DFT results

[BLYP] Li2RuO3 (Immm): theoretical electronic band gap = 0.00 eV; vs experiment: Li2RuO3 (monoclinic dimerized honeycomb (valence bond crystal), P21/m): band gap = 0.11 eV (single crystal, 300 K, infrared reflectance with Tauc-Lorentz fit)
[PBEsol] famatinite (Cu3SbS4), -1.6% [110] uniaxial strain: mean atomic volume = 18.9 A^3/atom; vs experiment: unstrained Cu3SbS4 (I-42m): volume = 19.49 Å³/atom (diffraction)
[PBEsol] Pb2Mg2P3As (No. 5) (remark: doubtful: the gap is so narrow that the bands may be inverted): effective mass of electrons = 0.04 mₑ
[PBEsol] Al4GaN2As3 (No. 119): K_0 = 101 GPa
[r2SCAN] ordered Zr0.5Ti0.5N (No. 5): lattice parameter a = 10.85 Å, length of lattice vector b = 6.278 Å, cell length c = 5.410 Å, density = 6.386 g/cm³, avg. NN distance r_NN = 2.158 Å, conventional unit-cell parameter β = 109.4 degrees
[r2SCAN+D3(BJ)] C24H15BiF6O8S8 (No. 2): K_0 = 23 GPa
[r2SCAN] Al5Cu6Ti (No. 65): enthalpy of formation = -0.21 eV per atom
[MS1] CdInCsCl6 (No. 149): enthalpy of formation = -1.41 eV per atom
[PBEsol] RaLi2GeSe4 (No. 121), -1.6% [100] uniaxial strain: effective mass of electrons = 0.39 mₑ
[PBEsol] NiCoP (No. 129), biaxial ε_∥ = +1.5%, (100) plane (remark: doubtful: the average over energy may be far from the value at the Fermi level itself, and can even change the other way): near-Fermi-level density of states (DOS, window half-width ≈ 0.2 eV) = 0.219 states/eV per atom
[SCAN] As3N5 (C2/c): theoretical electronic band gap = 2.13 eV
[PBEsol] Pd6FeMg (No. 123), biaxial ε_∥ = +1%, (001) plane: theoretical electronic band gap = 0.00 eV
[OFR2] W2N3Br3 (No. 6): theoretical electronic band gap = 0.00 eV
[r2SCAN] Nb3Au (Pm-3n): K_0 = 193 GPa
[PBEsol] AlAgS2 (No. 156): direction-averaged hole mass m_h (harmonic mean) = 0.690 mₑ
[PBEsol] PdMoTiHf (No. 99) (remark: without LO-TO splitting): highest Γ-point phonon frequency = 280 1/cm
[GW (G₀W₀@HSE06)] Cs2KYBr6 (Fm-3m), +2.4% biaxial strain in the (001) plane: theoretical electronic band gap = 6.89 eV
[r2SCAN+D4] In4Ga2Te3Se3 (P3m1), at 4 GPa: mean atomic volume = 27.8 A^3/atom
[r2SCAN] VAu2 (Cmcm), -1.5% biaxial strain in the (001) plane, other dimensions held: net spin moment = 0.00 Bohr magnetons per atom
[r2SCAN] Ag6Au2P (No. 71): enthalpy of formation = 0.05 eV per atom
[PBEsol] Cd7S6Te (No. 166): near-Fermi-level density of states (DOS, window half-width ≈ 0.4 eV) = 0.122 states/eV per atom
[BLYP+D3] Sr2CaNP (Imma), on the lattice of Sr2CaNAs: effective mass of electrons = 0.20 mₑ
[MACE-MPA-0 (machine-learned potential)] NbTaTi (No. 156): mean atomic volume = 17.8 A^3/atom
[HSE06] CdHg2Zn2S5 (R3m), at 2 GPa: theoretical smallest valence-to-conduction band gap at the same k-point = 1.306 eV, direction-averaged hole mass m_h (harmonic mean) = 0.378 mₑ